Simulation summary

Q: What does DFT (r2SCAN) give for InN (space group F-43m) (at 5 GPa) (remark: without LO-TO splitting)?
A: The highest Γ-point phonon frequency is 484 cm-1.
Experiment gives InN (F-43m) a highest zone-centre phonon of 457 cm⁻¹ (film, Raman scattering).

Task: estimate the DFT (PBEsol) result for GaCuPt₂ (space group Cmmm, no. 65) (remark: without LO-TO splitting).
Answer: highest Γ-point phonon frequency 232 cm-1

Q: What does DFT (PBEsol) give for TlLiK₂Cl₆ (space group Fm-3m, no. 225) (remark: without LO-TO splitting)?
A: The highest Γ-point phonon frequency is 283 cm-1.

Q: What does DFT (PBEsol) give for TiMgO₃ (space group R32, no. 155) (remark: without LO-TO splitting)?
A: The highest Γ-point phonon frequency is 759 cm-1.
In experiments on TiMgO3 (R-3), the highest zone-centre phonon is 714 cm⁻¹ (powder, 293 K, Raman spectroscopy).

Q: What does DFT-LDA give for ordered Ga₀.₄Al₀.₆P₀.₄Sb₀.₆ (space group R3m, no. 160) (remark: without LO-TO splitting)?
A: The highest Γ-point phonon frequency is 385 cm-1.

Q: What does hybrid DFT (HSE06) give for LaCaBa₂Sb₂ (space group P-4m2, no. 115) (remark: without LO-TO splitting)?
A: The highest Γ-point phonon frequency is 168 cm-1.

Q: What does DFT (r2SCAN) give for PtPd (space group R-3m, no. 166) (remark: without LO-TO splitting)?
A: The highest Γ-point phonon frequency is 213 cm-1.

Q: What does optPBE-vdW give for Ca2HfS4 (space group I4/mmm) (remark: without LO-TO splitting)?
A: The highest Γ-point phonon frequency is 396 cm-1.

Task: estimate the DFT (PBEsol) result for Hg₃Mn₅S₈ (space group P3m1, no. 156) (remark: not the ground state; without LO-TO splitting).
Answer: highest Γ-point phonon frequency 305 cm-1

Q: What does DFT (r2SCAN) give for SbTe₂ (space group C2/m, no. 12) (on the lattice of AsTe2) (remark: without LO-TO splitting)?
A: The highest Γ-point phonon frequency is 167 cm-1.

Task: estimate the DFT (PBEsol) result for cubic perovskite FeSrO₃ (-1.5% biaxial strain in the (110) plane) (remark: without LO-TO splitting).
Answer: highest Γ-point phonon frequency 586 cm-1
In the lab, unstrained FeSrO3 (cubic perovskite, Pm-3m) shows a highest zone-centre phonon of 559 cm⁻¹ (300 K, far-infrared ellipsometry).

Task: estimate the PET-OMat-S+D3(BJ) (machine-learned potential) result for Ti₂Si₅C₇ (space group R3m, no. 160) (remark: without LO-TO splitting).
Answer: highest Γ-point phonon frequency 884 cm-1

Q: What does rev-vdW-DF2 give for LaPt2Ge2 (space group I4/mmm) (remark: without LO-TO splitting)?
A: The highest Γ-point phonon frequency is 217 cm-1.

Task: estimate the SOGGA11 result for GaAlNP (space group P3m1) (-0.75% uniaxial strain along [11-20]) (remark: without LO-TO splitting).
Answer: highest Γ-point phonon frequency 706 cm-1

Q: What does PET-OMAD-S (machine-learned potential) give for scheelite-type LaAsO₄ (remark: without LO-TO splitting)?
A: The highest Γ-point phonon frequency is 788 cm-1.

Task: estimate the PET-OMat-S (machine-learned potential) result for AuSnSb (space group P213) (remark: without LO-TO splitting).
Answer: highest Γ-point phonon frequency 147 cm-1